First-principles data

With DFT-PBE, we obtain for Ti2PtNiSi2 in P21/m (remark: doubtful: it includes the strain energy of another functional's geometry) a formation enthalpy of -0.9 eV/atom.
With DFT-PBE, we obtain for Sn3SiS8 in #5 a formation enthalpy of -0.4 eV/atom.
Calculations on LiNbO3-type LiTaO3 with DFT-PBEsol yield a volume of 11 Å³/atom. In the lab, it shows a volume of 10.57 Å³/atom (293 K, diffraction).
Calculations on In substituting for Fe (site 3 of 3) in CrFeTe2 in P3m1 (11.1% In) with DFT-PBE yield a density of states within about 0.4 eV of the Fermi energy of 0.762 states/eV per atom, a degree of spin polarisation around E_F of 9.70 %, a total spin magnetic moment of the cell of 43.06 μB and a maximum local spin moment of 3.575 μB.
With DFT (LDA), we obtain for the (0 0 1) face of FeTeS in #14 (slab thickness = 8.9 Å) (remark: doubtful) a density of states within about 0.2 eV of the Fermi energy of 0.728 states/eV per atom.
Calculations on a neutral Zr-on-vanadium antisite (Zr_V) in ZrVF6 in #139 (simulation box of 32 atoms) with DFT-r2SCAN yield a total spin magnetic moment of the cell of 1 μB and a maximum local spin moment of 2.193 μB.
Calculations on rock-salt ZrC in Fm-3m with DFT-r2SCAN yield a formation enthalpy of -1.1 eV/atom. Experimentally, it has a formation enthalpy of -184.6 kJ/mol, or -0.9566 eV/atom (fcc, 298 K).
With DFT-PBE, we obtain for the (11-20) face of HgZnTe2 in #156 (slab thickness = 4.5 Å) a conduction band minimum below the vacuum level of 3.5 eV.
Calculations on CdSnO3 in Pnma with DFT-PBE yield a calculated energy band gap of 0.8 eV. Experimentally, it has an optical gap of 3.0 eV (at an unstated temperature).
With PET-OMat-S (machine-learned potential), we obtain for the (11-20) face of Hf3ZrN4 in #166 (slab thickness = 6.4 Å) a γ_surf of 2.2 J m-2.
With DFT-PBE, we obtain for the (100) surface of Ag2ZnSiSe4 in I-4 (15.0 Å film) a calculated direct band gap of 1.228 eV.
With AM05, we obtain for a (110) film of InP (about 10 Å thick, with As for the outermost P) a conduction band minimum below the vacuum level of 3.9 eV.
Calculations on Sc2AlGaO6 in #146 with SevenNet-0+D3(BJ) (machine-learned potential) yield a C44 of 81.96 GPa, a maximum zone-centre phonon frequency ω_max of the modelled cell of 673.7 cm^-1 and a ΔH_mix relative to Sc3GaO6 (R3) and Al3GaO6 (R3) of 14.29 meV/atom.
Calculations on the (110) surface of Ru2ZnGe in P4/mmm (6.3 Å film) with DFT-r2SCAN yield a vacuum work function of 4.7 eV.
Calculations on the (100) surface of HPbOBr in Pnma (10.9 Å film) with DFT-r2SCAN yield a conduction band minimum below the vacuum level of 3.5 eV.
Calculations on a sheet of Ge2SeTe in #11 (1 monolayer) with DFT (LDA) yield a formation enthalpy of -0.1 eV/atom.